First-principles data

| crystal | space group | system | theory | result | lab value |
|---|---|---|---|---|---|
| orthorhombic ScY$_{2}$Ge$_{2}$ | Pnma | - | DFT-r2SCAN | net magnetic moment μ 0.00 Bohr magnetons per atom | - |
| AgPbSF | P63mc | - | r²SCAN+rVV10 | net magnetic moment μ 0.00 Bohr magnetons per atom | - |
| tetragonal AgO | P4$_{2}$/mmc | - | DFT-HSE06 | calculated band gap 0.00 eV | AgO (P21/c): band gap 1.1 eV (upper end of a quoted experimental range) |
| Li2BaMgAs2 | C2/m | no spin | DFT-PBE | average volume per atom 23.2 Å³/atom | - |
| rhombohedral CdPbF$_{6}$ | R$\bar{3}$ | - | r²SCAN+rVV10 | modulus of elasticity in shear 15 GPa; modulus of elasticity 39 GPa | - |
| rhombohedral Cr$_{3}$FeNi$_{2}$O$_{8}$ | R3m | - | r²SCAN+U | average volume per atom 10.3 Å³/atom | - |
| monoclinic WY$_{2}$O$_{6}$ | C2/c | - | DFT-PBE | net magnetic moment μ 0.00 Bohr magnetons per atom | - |
| tetragonal CdNa$_{2}$GeO$_{4}$ | I$\bar{4}$ | - | DFT-r2SCAN | formation enthalpy -1.76 eV/atom | - |
| rhombohedral RhKF$_{6}$ | R$\bar{3}$ | - | DFT-HSE06 | calculated min. direct gap 2.09 eV | - |
| cubic ZnMoTi$_{2}$ | Fm$\bar{3}$m | - | PBEsol with the coupling to phonons | γ 22.27 mJ/(mol K²) | - |
| orthorhombic BeZrHf$_{2}$N | Cmcm | - | DFT-r2SCAN | compression modulus 152 GPa | - |
| rhombohedral Li$_{7}$N$_{2}$Cl | R$\bar{3}$m | - | DFT-HSE06 | net magnetic moment μ 0.00 Bohr magnetons per atom | - |